DFT results

monoclinic Au2BiNaRb3Sb (Pm, monoclinic); PET-OMat-S+D3(BJ) (machine-learned potential); mean atomic volume: 34.3 Å³/atom
monoclinic Ag3Al2B2NaS8 (C2, monoclinic); MACE-MPA-0 (machine-learned potential); enthalpy of formation: -0.59 eV/atom
rhombohedral Pd2Te3 (R-3m, rhombohedral), (10-11)-oriented surface, 14.3 Å thick film; DFT-r2SCAN; electron work function: 4.88 eV
monoclinic Cd3HgMg2S6 (Cm, monoclinic), As_{S} center (next to 3 Cd and 1 Mg), sublattice concentration 1/18; DFT-r2SCAN; total magnetization of the cell: 1 Bohr magnetons; largest local spin magnetic moment μ_spin: 0.337 Bohr magnetons
LiBaGaP2 (C2/m), (100) surface, 16.2 Å film; DFT-HSE06; IP: 3.65 eV
tetragonal MoNi2 (I4/mmm, tetragonal), (001)-oriented surface, 16.1 Å thick film; DFT-r2SCAN; electron work function: 4.16 eV
monoclinic In8P5Sb3 (Cm, monoclinic), neutral V_{In} center (site 2 of 8), relative to the pure elements, supercell of 32 atoms; PET-MAD-S 1.6+D3(BJ) (machine-learned potential); formation enthalpy: 2.17 eV
orthorhombic cobalt(II) tellurite (CoTeO3) (Pnma, orthorhombic), (001)-oriented surface, 10.5 Å thick film; DFT-HSE06 (remark: not the ground state); E_surf: 0.44 J/m^2
tetragonal Nb4Ru5Zn (P4/mmm, tetragonal), (110)-oriented surface, 8.9 Å thick film; DFT-PBEsol; E_surf: 2.20 J/m^2
trigonal Bi2NiTi6 (P31m, trigonal), neutral V_{Ti} center (13-fold site), relative to the pure elements, supercell of 27 atoms; DFT-PBEsol; formation enthalpy: 1.79 eV
hexagonal Pd2SiY (P63/mmc, hexagonal), (10-10)-oriented surface, 7.3 Å thick film; DFT-PBEsol; E_surf: 1.87 J/m^2
TiAuCu2 (Fm-3m); PET-OMat-S (machine-learned potential); enthalpy of formation: -0.19 eV/atom
monoclinic AgBr2I (C2/m, monoclinic), (100)-oriented surface, 3.7 Å thick film; DFT-r2SCAN; mean nearest-neighbor separation: 2.748 Å; slab thickness between the outermost nuclei: 2.096 Å; shortest interatomic distance: 2.736 Å
Au2BaInSn, thin film exposing the (100) face, film thickness ~9 Å; DFT-PBEsol; electron work function: 3.84 eV
monoclinic Hf2Nb3Sn4TaZr2 (C2, monoclinic); DFT-PBEsol (remark: doubtful: the cell and its end members may not have kept one structure); energy of mixing ΔE_mix (reference states: HfZrNb2Sn2 and HfZrTa2Sn2, both in space group I4mm): 0.328 meV per atom
Ga6AlP2As5 (Cm); DFT-r2SCAN; lattice parameter a: 17.27 Å; unit cell dimension b: 3.967 Å; lattice constant c: 9.707 Å
monoclinic barium pentatitanate (BaTi5O11) (P21/c, monoclinic), neutral V_{Ba} center, 68 atoms per supercell; DFT-r2SCAN; largest local spin magnetic moment μ_spin: 0.743 Bohr magnetons
monoclinic gadolinium disulfide (GdS2) (P21/c, monoclinic), (001)-oriented surface, 11.6 Å thick film; DFT-HSE06; E_vac − E_CBM: 3.64 eV
monoclinic As2Cd2PSbSi2 (C2, monoclinic); PET-OMat-S+D3(BJ) (machine-learned potential); transverse acoustic velocity vT in polycrystalline form: 2.509 km/s; Debye temperature from elastic constants: 287.3 K
monoclinic O16Si4Ti3Zr (C2, monoclinic); DFT-r2SCAN; mean atomic volume: 9.1 Å³/atom
WAlO4 (Cmmm), Re substituting for W, 1 in 4; AM05; total magnetization of the cell: 1.026 Bohr magnetons
tetragonal AlGeIr2Mn2Ti2 (P-4m2, tetragonal), neutral Ir_{Ge} center, relative to the pure elements, supercell of 32 atoms; SevenNet-0 (machine-learned potential); formation enthalpy: -0.01 eV
trigonal Al2Cu2Pt (P3m1, trigonal), (11-20)-oriented surface, 8.1 Å thick film; r2SCAN+SOC (remark: doubtful: it includes the strain energy of another functional's geometry); E_surf: 1.49 J/m^2
rhombohedral Pd3Sn (R-3m, rhombohedral); DFT (LDA); mean atomic volume: 15.3 Å³/atom [measured: Pd3Sn (Pm-3m): volume = 15.71 Å³/atom (diffraction)]